First-principles data

With r2SCAN+rVV10, we obtain for Sr2PbFeO6 in P21/c a largest atom-resolved magnetic moment of 3.04 μB, a volume magnetization μ_0M of 0.00 T and an energetic preference for ferromagnetism over the lowest-lying alternative ordering of -18 meV per magnetic atom. With r2SCAN+U, we obtain for RbNbO3 in P4mm a net spin moment of 0.0 Bohr magnetons per atom. With r2SCAN+rVV10, we obtain for Rb2HgNiCl6 in Fm-3m a density ρ of 4.22 g/cm³, a decomposition energy (negative if stable) of 40 meV per atom and a cohesive energy E_c of 3.04 eV per atom. Calculations on Li11Sr2O3N3 in P-6m2 with r²SCAN yield a volume of 10 Å³ per atom. Calculations on Pd2HgSb2 in P6_3/mmc with r2SCAN+rVV10 yield a formation energy from the elements of -0.2 eV per atom. Calculations on rutile palladium dioxide with HSE yield a volume of 10 Å³ per atom. Calculations on SrB3PO8 in P3 (spin polarization neglected) with r²SCAN yield a formation energy from the elements of -2.7 eV per atom. With r2SCAN+rVV10, we obtain for EuCu2F8 in I422 a density ρ of 4.93 g/cm³, a decomposition energy (negative if stable) of 100 meV per atom, a cohesive energy E_c of 4.11 eV per atom and a Fermi-level density of states of 0.69 per eV per atom. With r2SCAN+U+rVV10, we obtain for cobalt orthoborate kotoite a formation energy from the elements of -1.9 eV per atom. Calculations on CuPdGeO4 in Imma with the learned potential PET-MAD, at its own relaxed structure and not DFT's yield a MLIP-relaxed volume of 12.46 Å³ per atom, a formation energy ΔE_f with structures relaxed and evaluated by a machine-learned interatomic potential of -0.987 eV per atom and a MLIP energy above competing phases (MLIP-relaxed structures) of 170 meV per atom. With r2SCAN+rVV10, we obtain for LiCu3S2 in Ibam a shear modulus μ of 7 GPa and a Young's modulus of 20 GPa. Calculations on K2Ni3Te4 in Fmmm with GGA-PBE yield a volume of 29 Å³ per atom. With HSE, we obtain for Rb2CuAgC4 in P-3m1 a volume of 33 Å³ per atom. With GGA-PBE, we obtain for LiLa4CuO8 in Cmmm a volume of 15 Å³ per atom. Measurements on it find a volume of 12.96 Å³/atom (diffraction). With r²SCAN, we obtain for Zr2VGa3 in P6_3/mmc a net spin moment of 0.3 Bohr magnetons per atom. Calculations on B3O3N in R32 with HSE yield a calculated smallest direct band-gap energy E_g,dir of 5.99 eV. Calculations on RbRu2O5(OH) in Cm with r2SCAN+rVV10 yield a formation energy from the elements of -1.2 eV per atom. With r2SCAN+rVV10, we obtain for EuHPO4 in P21/m a volume of 12 Å³ per atom. With a learned potential, on a structure that the potential relaxed and DFT didn't, we obtain for Gd2OsO7 in P-1 an equilibrium volume V_0 from ML force field relaxation only (no DFT relaxation) of 14.21 Å³ per atom, a MLFF formation energy E_form of the MLFF-optimised structure without DFT re-optimisation of -2.265 eV per atom and an energy relative to competing phases from a machine-learning potential, on a geometry optimized with the potential but not with DFT of 109 meV per atom. With r2SCAN+rVV10, we obtain for TiVF6 in R-3 a density ρ of 3.48 g/cm³, a decomposition energy (negative if stable) of -43 meV per atom and a cohesive energy E_c of 5.43 eV per atom. With r2SCAN+U, we obtain for KCrBr2F2 in P-62m a volume of 23 Å³ per atom. Calculations on Eu2CH2 in P-3m1 with GGA-PBEsol yield a Hubbard-I promotion energy of an f electron into empty conduction states of 6.0 eV. With r2SCAN+U, we obtain for K2FeGaO4 in Pc a density ρ of 3.53 g/cm³ and a decomposition energy (negative if stable) of 27 meV per atom. Calculations on (C2H8N)2(Br2)Cl2 in C2/m with r2SCAN+rVV10 yield a net spin moment of 0.0 Bohr magnetons per atom. With r2SCAN+U, we obtain for YCdO2Cl in P3m1 a net spin moment of 0.0 Bohr magnetons per atom. Calculations on SrLa2O3(O2) in P6_3/mmc with DD-r2SCANH with spin-orbit coupling yield a lowest direct band-to-band transition energy minus band gap in DD-r2SCANH of 0.13 eV. Calculations on RbKPb2S3 in Cc with HSE06, on the structure from r2SCAN+rVV10 yield an ion-clamped dielectric constant from the HSE06 hybrid functional of 4.56. With r2SCAN+U, we obtain for FePtF6 in R-3 a volume of 13 Å³ per atom. With r2SCAN+U, we obtain for Co3SnO6 in R3 a largest atom-resolved magnetic moment of 2.97 μB, a volume magnetization μ_0M of 0.00 T and an energetic preference for ferromagnetism over the lowest-lying alternative ordering of -17 meV per magnetic atom. Calculations on SrCaPb in Pnma with r²SCAN yield a volume of 36 Å³ per atom. In the lab, it shows a volume of 35.84 Å³/atom (diffraction). Calculations on MoReB4 in P-6m2 with r²SCAN yield a B_0 of 324 GPa. With GGA-PBE, we obtain for ScRh4Al4Si4 in I4/mmm a volume of 15 Å³ per atom.